Calculated properties

- Ba2GaGeN (space group P2_1/m, No. 11): r²SCAN+rVV10 mean atomic volume 26.6 Å^3/atom [observed: volume = 26.90 Å³/atom (diffraction)]
- Hf9Ta7N24 (space group P-1, No. 2): DFT-r2SCAN mean atomic volume 12.2 Å^3/atom